First-principles data

Calculations on Mn2O3 (R-3) with DFT-PBE yield a largest atomic moment of 3.67 μB, a magnetisation of 0.00 T and a lead of parallel spins over the best other order of -154.4 meV per magnetic atom. In experiments on Mn2O3 (Pbca), the ordered moment is 3.1 μB (for Mn, 2 K, neutron powder diffraction).
With DFT-PBE, we obtain for tetragonal barium zinc nitride Ba₂ZnN₂ (I4/mmm) a net magnetic moment of 0.00 μB per atom.
With DFT-PBE, we obtain for orthorhombic Th-Ru-Al compound ThRuAl₂ (Cmcm) a density of 8.15 g/cm³, an energy above competing phases of 34 meV/atom, a cohesive energy of 5.57 eV/atom and a states at Fermi level of 0.54 per eV per atom.
With DFT-PBE, we obtain for orthorhombic elemental phosphorus (Imma) a volume of 16.0 Å³ per atom. As measured, P (Cmce) has a volume of 19.03 Å³/atom (293 K, diffraction).
With DFT-PBE, we obtain for tetragonal Mn-Co-Ni compound Mn₂CoNi (P4/mmm) a net magnetic moment of 2.21 μB per atom.
Calculations on LaIr4B4 (P42/n) (no spin) with DFT-PBE yield a bulk modulus of 230 GPa.
With r2SCAN+rVV10, we obtain for Mg(OH)2 (Pna21) a volume of 7.6 Å³ per atom. As measured, Mg(OH)2 (P-3m1) has a volume of 8.15 Å³/atom (diffraction).
With DFT-r2SCAN, we obtain for a (113) slab of orthorhombic hafnium molybdenum boride HfMoB₂ (Amm2) a surface energy of 3.27 J/m².
With DFT-r2SCAN, we obtain for trigonal Lu₂O₂Te (P-3m1) a net magnetic moment of 0.00 μB per atom.
Calculations on rhombohedral Cl₃H₄NSi (R3c) with r2SCAN+D4 yield a formation energy of -0.73 eV per atom.
Calculations on Na2CdSe2 (Cc) with DFT-HSE06 yield a net magnetic moment of 0.00 μB per atom.
With r2SCAN+U, we obtain for monoclinic potassium nickel oxide K₂NiO₃ (C2/c) a volume of 14.9 Å³ per atom.
With PBE+U, we obtain for monoclinic manganese vanadium oxide Mn₂VO₅ (C2/c) (remark: the magnetic order is undecided) a largest atomic moment of 4.14 μB, a magnetisation of 0.00 T and a lead of parallel spins over the best other order of -1 meV per magnetic atom.
Calculations on LaCl2F (C2/c) with DFT-HSE06 yield a calculated least direct gap of 6.53 eV.
With DFT-r2SCAN, we obtain for Ba2Zn (I4/mmm) a formation energy of -0.15 eV per atom.
With DFT-PBE, we obtain for orthorhombic Ni-Be compound NiBe₂ (Fddd) a volume of 8.7 Å³ per atom.
Calculations on hexagonal barium vanadium fluoride BaV₂F₆ (P6₃/mmc) with r2SCAN+U yield a formation energy of -3.31 eV per atom.
With PBE+U, we obtain for monoclinic lithium nickel dioxide (P2/c) a formation energy of -1.41 eV per atom. Experiment gives LiNiO2 (R-3m) a formation enthalpy of -1.537 eV/atom (powder, 298 K, high-temperature oxide melt drop solution calorimetry).
With DFT-PBE, we obtain for orthorhombic potassium cadmium telluride K₂CdTe₂ (Ibam) a net magnetic moment of 0.00 μB per atom.
Calculations on tetragonal beryllium tetrafluoroborate (I-42d) with DFT-HSE06 yield a calculated band gap of 10.68 eV.
Calculations on orthorhombic manganese iron germanide MnFe₂Ge₂ (Pmma) with DFT-r2SCAN yield a largest atomic moment of 3.51 μB, a magnetisation of 0.00 T, a size of the spin polarisation at Fermi level of 0.0 % and a lead of parallel spins over the best other order of -27.6 meV per magnetic atom.
Calculations on tetragonal silver monoiodide with r2SCAN+D4 yield a density of 6.13 g/cm³ and an energy above competing phases of -84 meV/atom. Experimentally, AgI (iodyrite, P63mc) has a density of 5.7 g/cm³ (calculated from X-ray cell).
With r2SCAN+rVV10, we obtain for orthorhombic cesium cobalt scandium selenide CsCoScSe₃ (Cmcm) a volume of 27.0 Å³ per atom.
Calculations on monoclinic beryllium polyphosphate (P2₁/c) with DFT-r2SCAN yield a density of 2.65 g/cm³, an energy above competing phases of -100 meV/atom and a cohesive energy of 5.57 eV/atom.
Calculations on tetragonal lithium copper aluminum selenide LiCuAl₂Se₄ (I-4) with DFT-r2SCAN yield a density of 4.11 g/cm³, an energy above competing phases of 6 meV/atom and a cohesive energy of 3.85 eV/atom.
Calculations on rhombohedral MnNa₂O₆Te (R3) with DFT-r2SCAN yield a volume of 11.9 Å³ per atom.
Calculations on hexagonal rubidium sodium zinc arsenide RbNa₂Zn₃As₃ (P-62m) with DFT-r2SCAN yield a density of 4.10 g/cm³ and a cohesive energy of 2.27 eV/atom.
Calculations on monoclinic tristrontium uranate (P2₁/c) with r2SCANh yield a volume of 16.1 Å³ per atom. In the lab, it shows a volume of 16.09 Å³/atom (diffraction).
Calculations on tetragonal barium copper osmium oxide Ba₂CuOsO₆ (I4/mmm) with DFT-r2SCAN yield a density of 7.78 g/cm³, an energy above competing phases of 12 meV/atom, a cohesive energy of 5.26 eV/atom and a states at Fermi level of 0.60 per eV per atom.
Calculations on trigonal sodium yttrium iodide NaY₂I₆ (P312) with DFT-HSE06 yield a calculated band gap of 0.62 eV.
With HSE06+D3, we obtain for TlAsO2 (C2/c) a volume of 18.5 Å³ per atom.
Calculations on LaGd2Au2 (Pbam) with DFT-r2SCAN yield a shear modulus of 18 GPa and a Young's modulus of 49 GPa.